DFT results

With WC, we obtain for WFe2Zn in P4/mmm a magnetization M of 0.61 μ_B/atom. With DFT-HSE06, we obtain for B₅PBi₂Sb₂ in I4̄m2, no. 119 (remark: doubtful) a calculated Eg of 0.32 eV. Calculations on In₃Se₄ in R3̄m, no. 166 with r²SCAN+D3(BJ) yield a lattice parameter along the a axis of 3.997 Å, a c-axis lattice parameter of 38.27 Å, a mass density of 6.211 g cm⁻³ and an average nearest-neighbour interatomic distance of 2.725 Å. As measured, it has a = 3.964, c = 39.59 Å (layered rhombohedral). With PET-OMat-S+D3(BJ) (machine-learned potential), we obtain for ReVMo₂S₈ in Imm2, no. 44 a cell volume per atom of 17.2 Å^3/atom. Calculations on ordered TiFeRhGa₀.₅Al₀.₅ in P4̄m2, no. 115 with DFT-r2SCAN yield a bulk modulus K of 214 GPa. With PET-OMat-S+D3(BJ) (machine-learned potential), we obtain for ordered Cd₀.₆₂₅Hg₀.₃₇₅S in P3m1, no. 156 ((112̄0)-plane biaxial strain: +0.8%) a strain energy of 0.708 meV per atom and a half-trace of the in-plane stress tensor (compression negative) of 0.573 GPa. Calculations on CuSr in R3̄m, no. 166 ((0001)-plane biaxial strain: +1.5%) with DFT-r2SCAN yield a lattice parameter along the a axis of 4.357 Å, a c-axis lattice parameter of 23.25 Å, a mass density of 3.940 g cm⁻³, an average nearest-neighbour interatomic distance of 2.858 Å, a shortest Sr nearest-neighbour distance of 3.200 Å and a longest Sr–neighbour distance in the first coordination sphere of 3.206 Å. Calculations on Ir₃Ge₄ in R3̄m, no. 166 with DFT-PBEsol yield a cell volume per atom of 16.5 Å^3/atom. Calculations on TiSnS₂Se₂ in P1̄, no. 2 with DFT (LDA) yield a DOS within ~0.2 eV of EF of 0.328 states/eV per atom. With DFT-PBEsol, we obtain for HfTiNi2Si2 in R3m (-1.5% biaxial strain in the (0001) plane) a cell volume per atom of 14.5 Å^3/atom. With DFT-r2SCAN, we obtain for Ta5Cr2 in R-3m (on the lattice of Ta5Mo2) a DOS within ~0.2 eV of EF of 1.065 states/eV per atom. With PET-MAD-S 1.6 (machine-learned potential), we obtain for WCaS₄ in I4₁/a, no. 88 a bulk modulus K of 44 GPa. With DFT-PBEsol, we obtain for SnCo₂Fe in P4/mmm, no. 123 ((001)-plane biaxial strain: +0.8%) a calculated Eg of 0.00 eV. Calculations on strontium plumbate (SrPbO₃) in Pm3̄m, no. 221 with MACE-MPA-0 (machine-learned potential) yield a softest optical mode frequency at q = 0 (negative if unstable) of -90.65 cm-1. Calculations on Zr2CdAl in P4/mmm (on the lattice of Zr2ZnAl) with DFT (LDA) yield a DOS within ~0.2 eV of EF of 0.775 states/eV per atom and a ⟨vF⟩ of 3.635 10⁵ m/s. Calculations on GaBiTe₃ in R3m, no. 160 (same cell size and shape as BiSbTe₃) with LAK yield a calculated Eg of 0.00 eV. With DFT-HSE06, we obtain for ZnSm₂Si in P4/mmm, no. 123 a magnetization M of 3.06 μ_B/atom. With MS-PBEl, we obtain for CdZn3Se4 in I-42m a cell volume per atom of 24.7 Å^3/atom. Calculations on Ga₂MgSe₂S₂ in C2, no. 5 with DFT-HSE06 (remark: doubtful) yield a hole eff. mass (directional harmonic avg.) of 0.607 m0. With r²SCAN+D3(BJ), we obtain for C₁₆H₂₂O₈ in P1̄, no. 2 (remark: without LO-TO splitting) a highest phonon wavenumber at q = 0 (without LO–TO splitting) of 3165 cm-1. With DFT-PBEsol, we obtain for Pb₅SnS₃TeSe₂ in Cm, no. 8 a cell volume per atom of 27.4 Å^3/atom. With PET-OMat-S (machine-learned potential), we obtain for MoAu4 in C2/m (+2% biaxial strain in the (010) plane) a cell volume per atom of 17.6 Å^3/atom. With DD-r²SCANH, we obtain for ZnPbTe₂ in R3m, no. 160 ((0001)-plane biaxial strain: +1%) a calculated Eg of 1.26 eV. Calculations on NiYSb in F4̄3m, no. 216 ((001)-plane biaxial strain: -0.8%) with DFT-r2SCAN yield a cell volume per atom of 20.9 Å^3/atom. Experimentally, unstrained NiYSb (F-43m) has a volume of 20.96 Å³/atom (diffraction).